First-principles data

When RuZn8Ge7As12P4 [No. 1] is calculated with DFT-r2SCAN, the E_form is -0.21 eV atom⁻¹.

When Cs3Sr2Cl7 [No. 139] is calculated with DFT-r2SCAN, the E_form is -2.56 eV atom⁻¹.

We ran DFT-r2SCAN on Rb8Li8Mg7CrO16 [No. 1] and found that its E_form is -2.04 eV atom⁻¹.

Experimentally, Ca2Si (Pnma) has a formation enthalpy of -168 kJ/mol (powder, 298 K, Knudsen effusion mass spectrometry and microbalance). We ran DFT-r2SCAN on cubic Ca2Si and found that its E_form is -0.55 eV atom⁻¹.

When Sr3Ni2Ga3 [No. 63] is calculated with DFT-r2SCAN, the E_form is -0.36 eV atom⁻¹.

When double perovskite Ba2MnWO6 [Fm-3m] is calculated with r2SCANh, the E_form is -2.81 eV atom⁻¹.

We ran r2SCAN+rVV10 on Ag32Sn7IrSe32 [Cm] and found that its E_form is -0.18 eV atom⁻¹.

We ran DFT-r2SCAN on Zn3Te2Se [No. 9] and found that its E_form is -0.65 eV atom⁻¹.

When Ca2Zn5Ge3 [No. 72] is calculated with r2SCAN+rVV10, the E_form is -0.40 eV atom⁻¹.

We ran r2SCAN+rVV10 on ZnBe2Se3 [No. 43] and found that its E_form is -0.89 eV atom⁻¹.

When Ba7SrNb4V4O24 [No. 121] is calculated with DFT-HSE06, the E_form is -3.00 eV atom⁻¹.

We ran DFT-r2SCAN on ordered BeSe0.5S0.5 [No. 115] and found that its E_form is -1.06 eV atom⁻¹.

We ran r2SCAN+rVV10 on Ba7Bi3O2 [I4/mmm] and found that its E_form is -1.73 eV atom⁻¹.

We ran r2SCAN+rVV10 on Mg3In5 [No. 139] and found that its E_form is -0.10 eV atom⁻¹.

When BaSrO2 [I41/amd] is calculated with DFT-r2SCAN, the E_form is -2.84 eV atom⁻¹.

We ran DFT-r2SCAN on Na5GdMo4O16 [No. 88] and found that its E_form is -2.41 eV atom⁻¹.

We ran DFT-r2SCAN on Mg32Nb15SbO72 [No. 143] and found that its E_form is -2.96 eV atom⁻¹.

When NaPd2Se3 [No. 164] is calculated with r2SCAN+rVV10, the E_form is -0.59 eV atom⁻¹.

We ran DFT-r2SCAN on BiCuPtS3 [P212121] and found that its E_form is -0.47 eV atom⁻¹.

We ran DFT-r2SCAN on La9Al3N2 [No. 123] and found that its E_form is -0.68 eV atom⁻¹.

We ran DFT-r2SCAN on Sr3Ga3Ge2TaO14 [P321] and found that its E_form is -2.60 eV atom⁻¹.

When Cs2CdS2 [No. 72] is calculated with r2SCAN+rVV10, the E_form is -1.22 eV atom⁻¹.

We ran DFT-r2SCAN on BaTi4O9 [No. 59] and found that its E_form is -3.37 eV atom⁻¹.

When Hg2SnSiP4 [No. 121] is calculated with DFT-HSE06, the E_form is -0.03 eV atom⁻¹.

We ran r2SCAN+D4 on BiSb7Te12 [C2/m] and found that its E_form is -0.15 eV atom⁻¹.

We ran r2SCANh on Sc5TiN6 [No. 12] and found that its E_form is -2.17 eV atom⁻¹.

We ran DFT-r2SCAN on Ag2BeSnTe4 [I-42m] and found that its E_form is -0.21 eV atom⁻¹.

We ran r2SCAN+U on Nb4VO12 [No. 1] and found that its E_form is -2.85 eV atom⁻¹.

As measured, Ag2ZnGeS4 (phase not stated) has a formation enthalpy of -449.2 kJ/mol (298.15 K, from equilibrium with GeS, GeS2 and ZnS, extrapolated from about 500 K, EMF of galvanic cells). When kesterite Ag2ZnGeS4 [No. 82] is calculated with DFT-r2SCAN, the E_form is -0.49 eV atom⁻¹.

We ran DFT-r2SCAN on Pr2Co15Al2 [No. 166] and found that its E_form is -0.07 eV atom⁻¹.

We ran DFT-r2SCAN on In2Ge2O7 [No. 227] and found that its E_form is -1.84 eV atom⁻¹.

When GeNb16V15O80 [No. 8] is calculated with DFT-r2SCAN, the E_form is -2.67 eV atom⁻¹.